DFT results

At the GGA-PBEsol level, ordered GaP0.75As0.25 (I-42m) shows a V/N of 21 Å3/atom.
According to PET-OMat-S+D3(BJ) (machine-learned potential), ordered Mg0.75Zn0.25O (R-3m) has a V/N of 9 Å3/atom.
According to GGA-PBE, Ga5P2As2Sb (R3m) has a V/N of 24 Å3/atom.
According to WC, Ga2InScS6 (R3) has a V/N of 20 Å3/atom.
According to GGA-PBE, AgScTe2 (R3m) has a V/N of 30 Å3/atom.
At the CHGNet 0.3.0 (machine-learned potential) level, CoMoSi4 (R-3m) (at 1.5 GPa) (remark: doubtful: it relaxed to a cell whose proportions differ from the given one's by over 8%) shows a V/N of 14 Å3/atom.
According to GGA-PBE, NbScBa2O6 (P4/mmm) has a V/N of 15 Å3/atom.
According to PET-OMAD-S+D3(BJ) (machine-learned potential), ordered In0.25Ga0.75Te (P3m1) has a V/N of 29 Å3/atom.
At the MACE-MPA-0 (machine-learned potential) level, Fe2Pt3Ni3 (P4mm) shows a V/N of 13 Å3/atom.
According to PET-OMat-S (machine-learned potential), Hf2Dy2O7 (Fd-3m) (uniaxial [110] strain of +0.5%) has a V/N of 13 Å3/atom.
At the PET-OMat-S (machine-learned potential) level, VAuC2O6 (R-3) shows a V/N of 12 Å3/atom.
At the GGA-PBEsol level, NiZr2 (I4/mcm) (at 1.5 GPa) shows a V/N of 17 Å3/atom. Measurements on NiZr2 (I4/mcm) at ambient pressure find a volume of 18.47 Å³/atom (diffraction).
At the MACE-MPA-0 (machine-learned potential) level, AlGa2N3 (Cmc21) shows a V/N of 11 Å3/atom.
At the PET-OMat-S (machine-learned potential) level, Ag3Au (Cmmm) (uniaxial [001] strain of +3%) shows a V/N of 18 Å3/atom.
At the rigid-ion Morse (force field) level, Ti2CaBaO6 (P4/mmm) shows a V/N of 12 Å3/atom.
At the GGA-PBEsol level, karelianite (V2O3) ((10-10)-plane biaxial strain: -2%) shows a V/N of 9 Å3/atom. In the lab, unstrained V2O3 (R-3c) shows a volume of 9.88 Å³/atom (diffraction).
According to GGA-PBEsol, zinc-blende GaSb (F-43m) has a V/N of 28 Å3/atom.
According to PET-OMat-S (machine-learned potential), NbHf4 (P-3m1) (at 0.5 GPa) has a V/N of 22 Å3/atom.
At the EAM (force field) level, Mo2W (P-3m1) (uniaxial [0001] strain of +1.2%) shows a V/N of 16 Å3/atom.
According to GGA-PBEsol, BaAg2O2 (P-3m1) has a V/N of 17 Å3/atom.
At the MACE-MPA-0 (machine-learned potential) level, chalcopyrite BeSiN2 (uniaxial [001] strain of +0.8%) shows a V/N of 8 Å3/atom. Measurements on unstrained BeSiN2 (Pna21) find a volume of 8.36 Å³/atom (diffraction).
At the GGA-PBEsol level, ordered Mg0.5Zn0.5Se (R3m) shows a V/N of 24 Å3/atom.
At the PET-MAD-S 1.6 (machine-learned potential) level, Zr6HfCN6 (Cm) ((100)-plane biaxial strain: -0.75%) shows a V/N of 12 Å3/atom.
At the GGA-PBEsol level, AuCuSn2 (P-3m1) (+1.5% biaxial strain in the (10-10) plane) shows a V/N of 21 Å3/atom.
At the LDA level, ScN (P63/mmc) shows a V/N of 13 Å3/atom. When ScN (Fm-3m) is measured, the volume is 10.94 Å³/atom (diffraction).
At the GGA-PBEsol level, Ga6La (Pm-3m) shows a V/N of 28 Å3/atom.
According to Tersoff (force field), ordered Ge0.0625Si0.9375 (Amm2) has a V/N of 20 Å3/atom.
At the r²SCAN level, SnGaO2 (R-3m) (at 7.5 GPa) shows a V/N of 12 Å3/atom.
According to r²SCAN, TiSnSe4 (Imma) has a V/N of 25 Å3/atom.
According to GGA-PBE, Zn2GeSiN4 (P21) ((001)-plane biaxial strain: +1%) has a V/N of 11 Å3/atom.
At the PET-OMAD-S (machine-learned potential) level, VZrSi2 (Pmn21) shows a V/N of 15 Å3/atom.
According to PET-MAD-S 1.6 (machine-learned potential), Ga7P4Sb3 (Cm) (-1.5% biaxial strain in the (001) plane) has a V/N of 23 Å3/atom.